Calculations on CdS2Zn (P-4m2, #115) (under 1 GPa) with GGA-PBEsol yield a mean atomic volume of 21.6 Å^3/atom.
Calculations on Al2CuIr (P4/mmm, #123) with r2SCAN meta-GGA yield a mean atomic volume of 13.2 Å^3/atom.
With GGA-PBEsol, we obtain for AlTa (P4/mmm, #123) a mean atomic volume of 16.4 Å^3/atom.
With GGA-PBE, we obtain for Ge2MoZr (R-3m, #166) a mean atomic volume of 18.7 Å^3/atom.
Calculations on As2Cd (I4122, #98) ((001) biaxial strain, ε = -0.8%) with GGA-PBEsol yield a mean atomic volume of 24.4 Å^3/atom.
Calculations on cubic antiperovskite BiNSr3 with WC yield a mean atomic volume of 27.8 Å^3/atom.
Calculations on antifluorite Li2Te with PET-MAD-S 1.6 (machine-learned potential) yield a mean atomic volume of 22.8 Å^3/atom. As measured, it has a volume of 22.93 Å³/atom (diffraction).
Calculations on B2 AuZn ((001) biaxial strain, ε = -0.8%) with CHGNet 0.3.0 (machine-learned potential) yield a mean atomic volume of 16.3 Å^3/atom. In the lab, unstrained AuZn (Pm-3m) shows a volume of 15.58 Å³/atom (diffraction).
With r2SCAN meta-GGA, we obtain for F2Ti (Fm-3m, #225) a mean atomic volume of 11.3 Å^3/atom. When F2Ti (Fm-3m) is measured, the volume is 11.42 Å³/atom (diffraction).
Calculations on rutile O2Sn ((001) biaxial strain, ε = -4.5%) with rigid-ion Morse (force field) yield a mean atomic volume of 11.3 Å^3/atom. As measured, unstrained O2Sn (P42/mnm) has a volume of 11.91 Å³/atom (diffraction).
Calculations on BGeLiO4 (I-4, #82) (under 3 GPa) with GGA-PBEsol yield a mean atomic volume of 9.7 Å^3/atom. Experiment gives BGeLiO4 (I-4) at ambient pressure a volume of 9.99 Å³/atom (diffraction).
With GGA-PBEsol, we obtain for TiTc (Pm-3m) a mean atomic volume of 14.4 Å^3/atom. In the lab, it shows a volume of 15.04 Å³/atom (diffraction).
Calculations on fluorite-type H2Lu (Fm-3m, #225) ((001) biaxial strain, ε = +0.75%) with vdW-DF-cx yield a mean atomic volume of 10.3 Å^3/atom. Measurements on unstrained H2Lu (Fm-3m) find a volume of 10.62 Å³/atom (diffraction).
With PET-OMAD-S (machine-learned potential), we obtain for half-Heusler CoSbTi (F-43m, #216) (under 8 GPa) a mean atomic volume of 15.6 Å^3/atom.
With r2SCAN meta-GGA, we obtain for shandite Ni3S2Sn2 (under uniaxial strain of -1.2% in the [0001] direction) a mean atomic volume of 16.2 Å^3/atom. When unstrained Ni3S2Sn2 (R-3m) is measured, the volume is 16.19 Å³/atom (diffraction).
Calculations on bcc K with r²SCAN+rVV10 yield a mean atomic volume of 74.4 Å^3/atom. Experiment gives it a volume of 75.62 Å³/atom (diffraction).
With PET-OMAD-S (machine-learned potential), we obtain for Ca2N (R-3m, #166) ((0001) biaxial strain, ε = +0.75%) a mean atomic volume of 25.2 Å^3/atom. Experiment gives unstrained Ca2N (R-3m) a volume of 24.02 Å³/atom (298 K, diffraction).
Calculations on MoV2 (Fd-3m, #227) with MACE-MPA-0 (machine-learned potential) yield a mean atomic volume of 14.2 Å^3/atom.
With GGA-PBE, we obtain for Ag (Fm-3m, #225) a mean atomic volume of 18.0 Å^3/atom. Measurements on it find a volume of 16.87 Å³/atom (diffraction).
With GGA-PBEsol, we obtain for PbSn3Te4 (Pm-3m, #221) a mean atomic volume of 31.6 Å^3/atom.
Calculations on Ga2AlN3 (P3m1) (+1% biaxial strain in the (0001) plane) with GGA-PBEsol yield a mean atomic volume of 11.2 Å^3/atom.
Calculations on B2CNi2Y (I4/mmm, #139) ((001) biaxial strain, ε = -2%) with GGA-PBE yield a mean atomic volume of 10.7 Å^3/atom.
With DFT-LDA, we obtain for Al2C2Ca (P-3m1, #164) a mean atomic volume of 12.5 Å^3/atom.
With GGA-PBEsol, we obtain for zinc-blende BP a mean atomic volume of 11.5 Å^3/atom. As measured, it has a volume of 11.77 Å³/atom (diffraction).